DFT results

Formula	Symmetry	Case	Theory	Computed band-gap energy [eV]	measured
AuInCl$_{4}$	C2/m	at p = 0.5 GPa	LDA (VWN)	0.71	-
Ta$_{2}$V$_{2}$GeSi$_{7}$	Imm2	-	r²SCAN+rVV10	0.00	-
Li$_{2}$TaNbO$_{6}$	C2/m	uniaxial [100] strain of -1.2%	HSE06@PBE	5.72	-
Hf2ZrSiO8	Pmm2	-	DFT (PBEsol)	1.82	-
NiBrI	R3m	+3% biaxial strain in the (0001) plane	rev-vdW-DF2	0.39	-
SnSi5Ge6	Cm	+2.4% uniaxial strain along [100]	DFT (PBE)	0.16	-
Hf$_{2}$TiNb$_{3}$N$_{6}$	P3m1	-	DFT-LDA	0.00	-
SrH$_{2}$	Fm$\bar{3}$m	-	HSE06@PBE	1.80	-
NaAlTe2	I4/mcm	+4.5% uniaxial strain along [100], other dimensions held	GW (G₀W₀@PBEsol)	2.21	-
LaScO$_{3}$	R$\bar{3}$c	-	GW (G₀W₀@PBE)	6.16	LaScO3 (Pnma): band gap 6.0 eV (onset of optical conductivity)
W$_{2}$Mo$_{2}$S$_{3}$Se$_{5}$	Pm	+1.2% equibiaxial strain in (001)	DFT-LDA	0.66	-
RuNiCu$_{3}$	I4mm	-1.6% equibiaxial strain in (110)	LAK	0.00	-
GeSSe	-	sheet, +2.4% uniaxial strain in its plane, at right angles to a shortest lattice vector, other dimensions held	HSE06 hybrid DFT	0.69	-
Ga$_{3}$Al$_{2}$N$_{5}$	R3m	+1.5% equibiaxial strain in (0001)	r2SCAN meta-GGA	2.67	Al0.4Ga0.6N (alloy, wurtzite, P63mc): band gap 4.22 eV (film, 295 K, optical transmission)
MgZnSe2	Cm	-	HSE06@PBE	2.83	-
rock salt CaSe	-	-	r²SCANh+D4+SOC	3.01	band gap 3.85 eV (NaCl structure, 2 K, indirect, X-Gamma)